DFT results

| compound | case | experiment | functional | remark | calculated maximum bandgap in the neighbourhood of the Fermi energy [eV] | calculated HOMO-LUMO gap [eV] |
|---|---|---|---|---|---|---|
| cubic boron arsenide | neutral interstitial As (As(i)), 32-atom supercell | undoped BAs (cubic (zinc blende), F-43m): band gap = 1.82 eV (single crystal, 300 K, UV-visible absorption) | DFT (PBE) | doubtful: the moment doesn't fit the electron count, so bands are partly filled on this k-mesh | 0.393 | 0.000 |